Al2SiO5 (space group C2/c)
functional: SevenNet-l3i5 (machine-learned potential)
volume: 8.7 Å³/atom
lab value: Al2SiO5 (P-1): volume = 9.17 Å³/atom (diffraction)

Sr2TiNbO6 (space group P4/mmm), (001) in-plane biaxial strain of +1.5%
functional: r²SCAN
remark: without LO-TO splitting
top optical phonon: 683 cm-1

L10 NiPt
functional: GGA-PBEsol
lowest optical phonon at the zone centre (negative if imaginary): 184.1 cm⁻¹

manganese titanate-II, (0001) in-plane biaxial strain of -1.5%
functional: GGA-PBE
remark: doubtful
hole mass (harmonic mean over directions): 4.046 m_e

GeSi2 (space group Cm)
functional: GGA-PBE
remark: doubtful
mean electron mass: 0.29 m_e

HfSnO4 (space group Cmmm)
functional: HSEsol
calculated smallest direct gap: 3.742 eV

Cd3Zn4S4Se3 (space group R3m)
functional: Stillinger-Weber (force field)
bulk modulus: 72 GPa

Eu2GaAl3 (space group R-3m)
functional: MACE-MPA-0 (machine-learned potential)
volume: 21.8 Å³/atom

α-SnO (space group P4/nmm), -2% biaxial strain in the (001) plane
functional: rVV10
volume: 18.3 Å³/atom
lab value: unstrained SnO (P4/nmm): volume = 18.13 Å³/atom (296 K, diffraction)

cubic zirconia (space group Fm-3m)
functional: DFT-LDA
energy of formation: -3.83 eV/atom
lab value: ZrO2 (phase not stated): formation enthalpy = -1096.7 kJ/mol

Ca2PH (space group P-6m2), at a pressure of 6 GPa
functional: DFT-LDA
hole mass (harmonic mean over directions): 1.085 m_e

HgBa2Ca2Mn3O8 (space group P4/mmm)
functional: GGA-PBEsol
density: 5.919 g/cm³
mean distance to the nearest neighbour: 2.133 Å
lattice constant a: 3.821 Å
lattice constant c: 16.30 Å
mean distance from the Mn site to its 4 nearest neighbours: 1.914 Å

H2TaNbO6 (space group R-3)
functional: r²SCAN
remark: without LO-TO splitting
top optical phonon: 1298 cm-1

NbSi4C3Ge2 (space group P3m1), at a pressure of 6 GPa
functional: GGA-PBEsol
change in volume: -4.033 %

Sc5Pb3 (space group P63/mcm)
functional: r²SCAN
remark: doubtful: it includes the strain energy of another functional's geometry
energy of formation: -0.62 eV/atom
lab value: formation enthalpy = -490.4 kJ/mol, or -0.6353 eV/atom (high-temperature direct synthesis calorimetry)

Fe3Co4Pt (space group Cmmm), +1.2% uniaxial deformation along [001]
functional: GGA-PBEsol
density of states within about 0.2 eV of the Fermi level: 0.645 states/eV per atom
spin polarisation near the Fermi level: -47.44 %
largest spin moment on one atom: 2.753 μB
energy relative to the unstrained cell: 0.547 meV/atom
uniaxial stress, positive in tension: 1.637 GPa